First-principles data

formula  symmetry  system  expt.  theory  remark  result
Pt2STe3  C2/m  sheet, 1 layer  -  HSE06+D3(BJ)  -  calculated band gap 0.81 eV
rhombohedral Y8GeP3S4  R-3m, No. 166  -  -  TM  doubtful  density of states within about 0.4 eV of the Fermi level 0.267 states/eV per atom
LaAs2  P21/c  (001) surface, 15.2 Å film  -  MS-B86bl  -  ionization potential 3.39 eV
Ba4CuAu3As4  Imm2  -  -  MACE-MPA-0 (machine-learned potential)  -  formation energy -0.89 eV/atom
rhombohedral Ta2Nb2V3C7  R-3m, No. 166  Pb(V) (site 2 of 2), 16.7% Pb doping  -  BEEF-vdW  -  density of states within about 0.4 eV of the Fermi level 0.441 states/eV per atom
Ti3Nb2VN6  Pmm2  Sb substituting for Nb (site 1 of 2), 1 in 8  -  GGA-PBEsol  -  substitution energy 6.09 eV
PtTe  -  (101)-oriented film, thickness ≈ 14 Å  -  GGA-PBEsol  -  work function 4.78 eV
monoclinic zirconium(IV) telluride (ZrTe2)  C2/m, No. 12  (010) face, 3.9 Å thick film  -  r²SCAN  -  mean distance to the nearest neighbour 2.773 Å; distance between the film's outermost nuclei 3.912 Å; shortest distance between two atoms 2.751 Å
RbBeF3  P212121  neutral H interstitial, 40-atom cell, from the pure elements  -  r²SCAN  -  formation energy 2.38 eV
tetragonal ordered Hf0.75Zr0.25C  P4/mmm, No. 123  (110) face, 4.6 Å thick film  -  r2SCAN+rVV10+SOC  -  density of states within about 0.2 eV of the Fermi level 0.106 states/eV per atom
Mg12B23C  C2/m  close pair  -  r²SCAN  -  shortest distance between the two C atoms 1.659 Å
Cd4ZnO5  R3m  (11-20) surface, 5.2 Å film  Cd0.8Zn0.2O (alloy, Fm-3m): optical gap = 2.52 eV (film, Optical gap)  vdW-DF-C09  -  calculated smallest direct gap 0.987 eV